{"compound": "Cl3Si", "space_group": "R-3", "method": "PET-OMat-S+D3(BJ) (machine-learned potential)", "arithmetic mean of the Voigt and Reuss shear moduli [GPa]": 2.21, "Young's modulus (Voigt–Reuss–Hill average) [GPa]": 5.92, "elastic tensor component C11 [GPa]": 13.89, "elastic tensor component C12 [GPa]": 3.95, "elastic tensor component C13 [GPa]": 1.23, "elastic tensor component C33 [GPa]": 15.55}
{"compound": "ordered AlP0.875As0.125", "space_group": "Fmm2", "method": "PET-OMAD-S+D3(BJ) (machine-learned potential)", "arithmetic mean of the Voigt and Reuss shear moduli [GPa]": 41.34, "Young's modulus (Voigt–Reuss–Hill average) [GPa]": 106.8, "polycrystalline Poisson's ratio ν (Hill average)": 0.292, "HV (empirical estimate) [GPa]": 6.242, "speed of sound (longitudinal, polycrystalline) [km s⁻¹]": 7.350, "polycrystalline transverse sound velocity [km s⁻¹]": 3.984}
{"compound": "Au2Pd3Sn3", "space_group": "R-3m", "method": "PET-OMAD-S (machine-learned potential)", "arithmetic mean of the Voigt and Reuss shear moduli [GPa]": 25.05, "Young's modulus (Voigt–Reuss–Hill average) [GPa]": 70.03, "elastic tensor component C11 [GPa]": 122.3, "elastic tensor component C12 [GPa]": 91.30, "elastic tensor component C13 [GPa]": 112.6, "elastic tensor component C33 [GPa]": 222.9}
{"compound": "PdAgCu3", "space_group": "C2/c", "method": "EAM (force field)", "arithmetic mean of the Voigt and Reuss shear moduli [GPa]": 24.89, "Young's modulus (Voigt–Reuss–Hill average) [GPa]": 70.26, "polycrystalline Poisson's ratio ν (Hill average)": 0.411, "speed of sound (longitudinal, polycrystalline) [km s⁻¹]": 4.108, "polycrystalline transverse sound velocity [km s⁻¹]": 1.595, "θD from elastic constants [K]": 224.7}
{"compound": "Ga2Te3", "space_group": "Imm2", "method": "vdW-DF-C09", "arithmetic mean of the Voigt and Reuss shear moduli [GPa]": 19.81, "Young's modulus (Voigt–Reuss–Hill average) [GPa]": 50.74, "polycrystalline Poisson's ratio ν (Hill average)": 0.280, "speed of sound (longitudinal, polycrystalline) [km s⁻¹]": 3.400, "polycrystalline transverse sound velocity [km s⁻¹]": 1.879, "θD from elastic constants [K]": 198.6, "measured": "Ga2Te3 (zinc-blende, F-43m): Debye temperature = 245 K (polycrystal, from elastic constants, sound velocities)"}
{"compound": "CaHfN2", "space_group": "I41/amd", "method": "PET-MAD-S 1.6 (machine-learned potential)", "arithmetic mean of the Voigt and Reuss shear moduli [GPa]": 65.83, "Young's modulus (Voigt–Reuss–Hill average) [GPa]": 174.9, "elastic tensor component C11 [GPa]": 362.9, "elastic tensor component C12 [GPa]": 88.84, "elastic tensor component C13 [GPa]": 74.50, "elastic tensor component C33 [GPa]": 331.1}
{"compound": "TiCo8", "space_group": "I4/mmm", "method": "PET-OMat-S (machine-learned potential)", "arithmetic mean of the Voigt and Reuss shear moduli [GPa]": 79.82, "Young's modulus (Voigt–Reuss–Hill average) [GPa]": 208.5, "elastic tensor component C11 [GPa]": 299.2, "elastic tensor component C12 [GPa]": 90.30, "elastic tensor component C13 [GPa]": 147.4, "elastic tensor component C33 [GPa]": 244.7}
{"compound": "MnFe2Ni5", "space_group": "Cmmm", "method": "MEAM (force field)", "arithmetic mean of the Voigt and Reuss shear moduli [GPa]": 70.01, "Young's modulus (Voigt–Reuss–Hill average) [GPa]": 185.7, "polycrystalline Poisson's ratio ν (Hill average)": 0.326, "speed of sound (longitudinal, polycrystalline) [km s⁻¹]": 5.697, "polycrystalline transverse sound velocity [km s⁻¹]": 2.893, "θD from elastic constants [K]": 428.7}
{"compound": "Sc4GaN5", "space_group": "I-4m2", "method": "PET-OMAD-S+D3(BJ) (machine-learned potential)", "arithmetic mean of the Voigt and Reuss shear moduli [GPa]": 43.85, "Young's modulus (Voigt–Reuss–Hill average) [GPa]": 120.1, "elastic tensor component C11 [GPa]": 238.2, "elastic tensor component C12 [GPa]": 86.52, "elastic tensor component C13 [GPa]": 136.8, "elastic tensor component C33 [GPa]": 184.7}
{"compound": "Mo3Ti4", "space_group": "R-3m", "method": "SevenNet-0 (machine-learned potential)", "arithmetic mean of the Voigt and Reuss shear moduli [GPa]": 27.29, "Young's modulus (Voigt–Reuss–Hill average) [GPa]": 77.80, "elastic tensor component C11 [GPa]": 221.1, "elastic tensor component C12 [GPa]": 168.1, "elastic tensor component C13 [GPa]": 145.7, "elastic tensor component C33 [GPa]": 210.8}
{"compound": "MnNiZr6", "space_group": "I4/mmm", "method": "MACE-MPA-0 (machine-learned potential)", "arithmetic mean of the Voigt and Reuss shear moduli [GPa]": 32.26, "Young's modulus (Voigt–Reuss–Hill average) [GPa]": 87.56, "elastic tensor component C11 [GPa]": 119.9, "elastic tensor component C12 [GPa]": 91.95, "elastic tensor component C13 [GPa]": 86.11, "elastic tensor component C33 [GPa]": 156.6}
{"compound": "SiTi5", "space_group": "Cmmm", "method": "r²SCAN", "arithmetic mean of the Voigt and Reuss shear moduli [GPa]": 60.69, "Young's modulus (Voigt–Reuss–Hill average) [GPa]": 157.2, "polycrystalline Poisson's ratio ν (Hill average)": 0.295, "speed of sound (longitudinal, polycrystalline) [km s⁻¹]": 6.744, "polycrystalline transverse sound velocity [km s⁻¹]": 3.636, "θD from elastic constants [K]": 478.3}
{"compound": "PbSn4S5", "space_group": "C2/m", "method": "PET-OMat-S (machine-learned potential)", "arithmetic mean of the Voigt and Reuss shear moduli [GPa]": 25.30, "Young's modulus (Voigt–Reuss–Hill average) [GPa]": 65.54, "polycrystalline Poisson's ratio ν (Hill average)": 0.295, "speed of sound (longitudinal, polycrystalline) [km s⁻¹]": 3.977, "polycrystalline transverse sound velocity [km s⁻¹]": 2.143, "θD from elastic constants [K]": 242.3}
{"compound": "CaBiSe2Br", "space_group": "C2/m", "method": "MACE-MPA-0 (machine-learned potential)", "arithmetic mean of the Voigt and Reuss shear moduli [GPa]": 9.22, "Young's modulus (Voigt–Reuss–Hill average) [GPa]": 24.21, "polycrystalline Poisson's ratio ν (Hill average)": 0.312, "speed of sound (longitudinal, polycrystalline) [km s⁻¹]": 2.562, "polycrystalline transverse sound velocity [km s⁻¹]": 1.339, "θD from elastic constants [K]": 141.3}
{"compound": "Ca4AgPd3Zn2", "space_group": "C2", "method": "PET-OMat-S (machine-learned potential)", "arithmetic mean of the Voigt and Reuss shear moduli [GPa]": 22.01, "Young's modulus (Voigt–Reuss–Hill average) [GPa]": 58.09, "polycrystalline Poisson's ratio ν (Hill average)": 0.320, "speed of sound (longitudinal, polycrystalline) [km s⁻¹]": 3.953, "polycrystalline transverse sound velocity [km s⁻¹]": 2.035, "θD from elastic constants [K]": 240.6}
{"compound": "ordered Cs0.5K0.5ZnP", "space_group": "P-3m1", "method": "PET-OMat-S (machine-learned potential)", "arithmetic mean of the Voigt and Reuss shear moduli [GPa]": 22.95, "Young's modulus (Voigt–Reuss–Hill average) [GPa]": 56.56, "elastic tensor component C11 [GPa]": 100.3, "elastic tensor component C12 [GPa]": 28.07, "elastic tensor component C13 [GPa]": 9.60, "elastic tensor component C33 [GPa]": 48.14}
{"compound": "ordered BaZn0.5Hg0.5O2", "space_group": "P2/m", "method": "PET-OMat-S (machine-learned potential)", "arithmetic mean of the Voigt and Reuss shear moduli [GPa]": 9.61, "Young's modulus (Voigt–Reuss–Hill average) [GPa]": 26.93, "polycrystalline Poisson's ratio ν (Hill average)": 0.402, "speed of sound (longitudinal, polycrystalline) [km s⁻¹]": 3.363, "polycrystalline transverse sound velocity [km s⁻¹]": 1.361, "θD from elastic constants [K]": 158.6}
{"compound": "NiCu2Al4", "space_group": "Cmmm", "system": "on the lattice of IrCu2Al4", "method": "HSEsol", "remark": "doubtful: the k-mesh, or the interpolation on it, may be too coarse", "arithmetic mean of the Voigt and Reuss shear moduli [GPa]": 79.02, "Young's modulus (Voigt–Reuss–Hill average) [GPa]": 190.3}
{"compound": "Hf7Rh6", "space_group": "R-3m", "method": "MACE-MPA-0 (machine-learned potential)", "arithmetic mean of the Voigt and Reuss shear moduli [GPa]": 54.20, "Young's modulus (Voigt–Reuss–Hill average) [GPa]": 145.6, "elastic tensor component C11 [GPa]": 243.1, "elastic tensor component C12 [GPa]": 87.40, "elastic tensor component C13 [GPa]": 112.5, "elastic tensor component C33 [GPa]": 286.7}
{"compound": "antifluorite Li2O", "method": "PBEsol", "arithmetic mean of the Voigt and Reuss shear moduli [GPa]": 71.47, "Young's modulus (Voigt–Reuss–Hill average) [GPa]": 166.8, "elastic tensor component C11 [GPa]": 210.2, "elastic tensor component C12 [GPa]": 20.22, "elastic tensor component C44 [GPa]": 59.00, "measured": "Young's modulus = 140 GPa (ceramic), C11 = 216 GPa, C12 = 21.5 GPa (300 K, inelastic neutron scattering), C44 = 59 GPa (300 K, inelastic neutron scattering)"}
{"compound": "CaWAs3", "space_group": "C2/m", "method": "PET-OMAD-S (machine-learned potential)", "arithmetic mean of the Voigt and Reuss shear moduli [GPa]": 17.38, "Young's modulus (Voigt–Reuss–Hill average) [GPa]": 44.61, "polycrystalline Poisson's ratio ν (Hill average)": 0.284, "speed of sound (longitudinal, polycrystalline) [km s⁻¹]": 3.072, "polycrystalline transverse sound velocity [km s⁻¹]": 1.688, "θD from elastic constants [K]": 193.1}
{"compound": "C3Hf4Zn", "space_group": "P63/mmc", "method": "MACE-MPA-0 (machine-learned potential)", "arithmetic mean of the Voigt and Reuss shear moduli [GPa]": 113.0, "Young's modulus (Voigt–Reuss–Hill average) [GPa]": 274.4, "elastic tensor component C11 [GPa]": 381.6, "elastic tensor component C12 [GPa]": 108.9, "elastic tensor component C13 [GPa]": 76.73, "elastic tensor component C33 [GPa]": 216.4}
{"compound": "KN3O6Zn", "space_group": "R3", "system": "constrained to the KCdN3O6 lattice", "method": "PBEsol", "remark": "doubtful: a control may not isolate what it is meant to, or may not be quite as described", "arithmetic mean of the Voigt and Reuss shear moduli [GPa]": 8.94, "Young's modulus (Voigt–Reuss–Hill average) [GPa]": 22.30, "elastic tensor component C11 [GPa]": 28.97, "elastic tensor component C12 [GPa]": 7.89, "elastic tensor component C13 [GPa]": 8.80, "elastic tensor component C33 [GPa]": 24.19}
{"compound": "BiSbSe3", "space_group": "P-1", "method": "MACE-MPA-0 (machine-learned potential)", "arithmetic mean of the Voigt and Reuss shear moduli [GPa]": 8.90, "Young's modulus (Voigt–Reuss–Hill average) [GPa]": 22.73, "highest zone-center phonon frequency of the computed cell [cm^-1]": 202.3, "energy relative to the ordered P21/m structure [meV per atom]": -5.922, "polycrystalline Poisson's ratio ν (Hill average)": 0.277, "speed of sound (longitudinal, polycrystalline) [km s⁻¹]": 2.213}